tetragonal CuMoNi2 in I4/mmm, no. 139 was studied in r²SCAN, where its phonon resistivity ρph perpendicular to c at T = 300 K equals 48.37 uOhm cm, its ρc (phonon-limited, 300 K) equals 56.89 uOhm cm, its e-ph coupling constant equals 0.592 and its electron mean free path at 300 K equals 2.196 nm. hexagonal AuGaZr in P6_3/mmc, no. 194 was studied in HSE06 (remark: doubtful: it includes the strain energy of another functional's geometry), where its heat of formation equals -0.63 eV/atom. cubic Lu3MgO in Pm-3m, no. 221 was studied in HISS, where its V/N equals 21.0 Å³ per atom. CoSn2 in I4/mcm (+1.5% uniaxial strain along [110]) was studied in r²SCAN, where its lowest optical phonon frequency at Γ (imaginary shown as negative) equals 97.74 1/cm. Within revM11, MgZn3Se4 in P3m1 (on the lattice of MgZn3S4) is found to have a calculated electronic band gap of 7.91 eV. TiPdAl in P63/mmc (-1% biaxial strain in the (0001) plane) was studied in OFR2, where its D(E) averaged from about 0.2 eV below to about 0.2 eV above EF equals 0.750 states/eV per atom, its total energy per atom referenced to zero strain equals 2.503 meV per atom and its avg. in-plane stress (+ = tension) equals -2.687 GPa. Within OFR2, EuGe2-type barium disilicide (uniaxial strain ε = +1.2% along [0001]) is found to have a D(E) averaged from about 0.2 eV below to about 0.2 eV above EF of 0.285 states/eV per atom, an average Fermi velocity of 5.372 10⁵ m/s, a total energy per atom referenced to zero strain of 0.378 meV per atom and a uniaxial stress σ (positive in tension) of 0.796 GPa. orthorhombic Au2CdHfSe2Te2 in Fmm2, no. 42 (at the lattice parameters of Ag2CdHfSe2Te2) was studied in r²SCAN, where its calculated electronic band gap equals 0.58 eV. Within HISS, MoSbAs in Cmc21 is found to have a V/N of 18.8 Å³ per atom. Within r²SCAN, tetragonal ordered Mg0.5Cd0.5Se in P-4m2, no. 115 ((001) biaxial strain, ε = -1.2%) is found to have a lattice strain Δd/d0 of the (001) planes of 1.712 %. Within r²SCAN, orthorhombic ordered Ba0.5Sr0.25Ca0.25S in Cmmm, no. 65 is found to have a heat of formation of -2.38 eV/atom. Within PBEsol, orthorhombic CuNbPtRu in Pmmm, no. 47 is found to have a mass density of 13.28 g/cc, an avg. NN distance rNN of 2.623 Å, a unit-cell edge length a of 3.610 Å, a b of 3.806 Å, a lattice parameter c of 4.120 Å and an average Pt-site bond length (12 nearest neighbors) of 2.722 Å. Within PBEsol, monoclinic Br4Cs3Fr3H2 in C2/m, no. 12 (remark: without LO-TO splitting) is found to have a highest optical phonon frequency at Γ of 524 1/cm. orthorhombic BrCl3PdTl2 in Amm2, no. 38 (uniaxial [001] strain of +1.6%, laterally clamped) was studied in MACE-MPA-0 (machine-learned potential), where its total energy per atom referenced to zero strain equals 0.417 meV per atom and its uniaxial stress σ (positive in tension) equals 0.246 GPa. Within PBEsol, hexagonal Mg4O3Te in P6_3mc, no. 186 is found to have a calculated electronic band gap of 2.20 eV. Within PBEsol, rhombohedral BBr2KMgO3Zn in R3, no. 146 is found to have a heat of formation of -2.06 eV/atom. Within r²SCAN, tetragonal Cu6TaVZn4 in I4/mmm, no. 139 is found to have a lowest optical phonon frequency at Γ (imaginary shown as negative) of 87.71 1/cm. Within r²SCAN, MgSnBr6 in R-3 (-1.5% biaxial strain in the (0001) plane) is found to have a lowest optical phonon frequency at Γ (imaginary shown as negative) of 55.90 1/cm, a one-third of the trace of the high-frequency dielectric tensor of 4.501 and a static refractive index n(0) averaged over directions of 2.122. trigonal C2TiW in P31m, no. 157 was studied in rev-vdW-DF2, where its heat of formation equals -0.03 eV/atom. Within r²SCAN, rhombohedral lanthanum scandate in R3c, no. 161 is found to have a C33 of 147.5 GPa, a C44 of 81.67 GPa, a Poisson's ratio (Voigt–Reuss–Hill average) of 0.256, a longitudinal wave velocity of the polycrystalline aggregate of 6.456 km/s, an aggregate shear-wave velocity VS of 3.698 km/s and an elastic-constant Debye temperature TD of 514.6 K. AuCuGa2O4 in P-6m2 was studied in PBEsol, where its heat of formation equals -1.33 eV/atom. Within MACE-MPA-0 (machine-learned potential), tetragonal ordered Al0.8Ga0.2 in I4/m, no. 87 is found to have a V/N of 16.7 Å³ per atom. Within PET-OMat-S (machine-learned potential), RuCo2Ga3 in P4/mmm (remark: without LO-TO splitting) is found to have a highest optical phonon frequency at Γ of 244 1/cm. Within PBEsol, orthorhombic AgGa2Ge5 in Fmmm, no. 69 is found to have a lowest optical phonon frequency at Γ (imaginary shown as negative) of -43.40 1/cm. Within r2SCAN+SOC, SrAg2AlGe in Imm2 is found to have a D(E) averaged from about 0.2 eV below to about 0.2 eV above EF of 0.377 states/eV per atom. Within r²SCAN, rhombohedral B2Cs2O6Zr in R-3m, no. 166 is found to have a calculated electronic band gap of 4.03 eV. tetragonal ScSnTe in P4/nmm, no. 129 (at 2 gigapascals) was studied in HSE06, where its V/N equals 24.4 Å³ per atom. monoclinic AgAu2ISe3Te in Cm, no. 8 was studied in r²SCAN, where its V/N equals 29.3 Å³ per atom. Within PBEsol, spinel zinc gallate (uniaxial strain ε = -1.5% along [110]) (remark: without LO-TO splitting) is found to have a highest optical phonon frequency at Γ of 688 1/cm. In the lab, unstrained ZnGa2O4 (Fd-3m) shows a highest zone-centre phonon of 714 cm⁻¹ (Raman). orthorhombic ordered Sc0.6Al0.4N in Immm, no. 71 was studied in PBEsol (remark: doubtful), where its electron effective mass equals 0.34 m_0. Within WC, orthorhombic ordered K0.75Rb0.25ClF in Amm2, no. 38 (remark: doubtful) is found to have a directional harmonic mean hole mass ⟨1/mh*⟩⁻¹ of 3.325 m_0. tetragonal InMg4Pd in I422, no. 97 was studied in LDA (remark: doubtful: it includes the strain energy of another functional's geometry), where its heat of formation equals -0.29 eV/atom.